Computed values

At the AM05 level, Ni1 V1 [P4/nmm] shows a density of states within about 0.4 eV of the Fermi level of 0.962 states/eV per atom.

At the GGA-PBEsol level, a neutral C interstitial in RuPt4Pd3 [I4/mmm] (32-atom cell) shows a density of states within about 0.4 eV of the Fermi level of 1.345 states/eV per atom.

According to HSE, the (110) surface of MnAu2Zn [Fm-3m] (4.4 Å film) has a net moment of 1.17 μB per atom.

At the r²SCAN level, the (11-20) surface of KNaPH [P3m1] (14.9 Å film) shows an electron affinity of 1.58 eV.

At the GGA-PBEsol level, Mg_Mn in F6 Mn1 Ni1 [R-3] (1/4 substitution) shows a substitution energy of -0.39 eV.

At the r2SCAN+SOC level, neutral Sb_P (site 4 of 6) in Al4 Ga3 P6 Sb1 [R3m] (pure-element reservoirs, 42-atom supercell) (remark: doubtful: it includes the strain energy of another functional's geometry) shows a defect formation energy of 0.91 eV.

At the GGA-PBEsol level, the (10-10) surface plane of Ni1 Sc1 Sn1 [P-62m] (12.3 Å thick layer) shows a work function of 3.78 eV.

According to HSE, As3 Sb1 Y4 [Cmmm] has a calculated band gap of 0.00 eV.

According to HSE, neutral V_K in Cl2 F2 K1 Mn1 [C2/m] (pure-element reservoirs, 24-atom supercell) (remark: not the ground state; doubtful: it includes the strain energy of another functional's geometry) has a defect formation energy of 5.88 eV.

At the r²SCAN level, Ba1 Cd2 Ge2 Li2 [R-3m] shows a lattice constant a of 4.592 Å, a lattice constant c of 26.26 Å, a density of 5.415 g/cm³, a mean distance to the nearest neighbour of 2.822 Å and a shortest distance between two atoms of 2.700 Å. Experiment gives it a = 4.593, c = 26.119 Å (single crystal, 200 K, single-crystal X-ray diffraction).

At the r²SCAN level, Ta substituting for V (site 2 of 3) in V5S8 [C2/m] (1 in 10) (remark: doubtful: the cells may be in different spin or electronic states, so their differences needn't come from the stated change) shows a change in volume per atom of 5.393 %.

According to GGA-PBEsol, Co2 Si2 Zr1 [I4/mmm] has a density of states within about 0.4 eV of the Fermi level of 0.569 states/eV per atom.

At the HSE level, N_O (site 2 of 2) in LiC₂HO₂ [P-1] (1/16 substitution) (remark: doubtful: the cell isn't fully relaxed) shows a substitution energy of 4.40 eV.

According to HSE, Nb_Ti (3-fold site) in C3 Ga1 Ti4 [P6₃/mmc] (Nb doping level: 12.5%) has a density of states within about 0.4 eV of the Fermi level of 0.220 states/eV per atom.

At the PET-MAD-S 1.6 (machine-learned potential) level, neutral Fᵢ in S7 Se1 Sn1 W3 [P3m1] (pure-element reservoirs, 36-atom supercell) (remark: doubtful: it includes the strain energy of another functional's geometry) shows a defect formation energy of 0.37 eV.

At the HSE level, a (11-20) film of Fe1 O2 Pt1 (about 8 Å thick, orientation given in the ordered crystal's axes, with chromium in place of the outermost iron) shows a calculated band gap of 0.00 eV.